When unstrained CaF2 (Fm-3m) is measured, the smallest direct gap is 12.1 eV (far-UV reflectance). At the GW (G₀W₀@PBE) level, cubic CaF2 (calcium fluoride) (Fm-3m, cubic) (biaxially strained by -1% in the (111) plane) shows a theoretical minimum vertical band gap of 10.93 eV.
Experiment gives MgO (Fm-3m) at ambient pressure a band gap of 7.8 eV. According to GW (G₀W₀@PBE), rock salt magnesia (P = 12 GPa) has a theoretical electronic band gap of 8.05 eV.
At the DFT (PBEsol) level, defect chalcopyrite cadmium aluminum selenide (I-4, tetragonal) shows a conduction-band effective mass of 0.18 m0.
In experiments on AlN (P63mc), the volume is 10.43 Å³/atom (diffraction). According to r2SCAN meta-GGA, wurtzite aluminum nitride (P63mc, hexagonal) has a volume of 10.4 Å^3/atom.
Measurements on unstrained C (Fd-3m) find a volume of 5.67 Å³/atom (323 K, diffraction). At the GFN1-xTB (tight binding) level, rhombohedral C (carbon) (R-3m, rhombohedral) (biaxially strained by -2% in the (0001) plane) shows a volume of 8.4 Å^3/atom.
As measured, unstrained SnO2 (rutile, P42/mnm) has a = 4.74, c = 3.19 Å. As measured, unstrained SnO2 (tetragonal, P42/mnm) has a density of 6950 kg/m³ (293 K). At the DFT (PBEsol) level, cassiterite (stannic oxide) (biaxially strained by -4.5% in the (001) plane) shows an a of 4.558 Å, a length of lattice vector c of 3.339 Å, a crystal density of 7.213 g/cm³, a mean nearest-neighbour distance of 1.986 Å, a minimum first-shell distance around Sn of 1.986 Å and a largest Sn–ligand distance in the first coordination shell of 2.078 Å.
In experiments on CdS (F-43m) at ambient pressure, the volume is 24.81 Å³/atom (diffraction). According to DFT (PBEsol), hawleyite (cadmium(II) sulfide) (P = 2 GPa) has a volume of 24.1 Å^3/atom.
Measurements on CaCd2P2 (CaAl2Si2 type, P-3m1) find a density of 4.87 g/cm³ (X-ray density, X-ray diffraction). At the DFT (PBEsol) level, monoclinic CaCd2P2 (C2/m, monoclinic) shows an a of 7.363 Å, a cell parameter along the b axis of 4.253 Å, a length of lattice vector c of 6.931 Å, a crystal density of 5.001 g/cm³, a mean nearest-neighbour distance of 2.671 Å and a mean nearest-neighbour (NN) distance of calcium for a coordination number of 6 of 2.959 Å.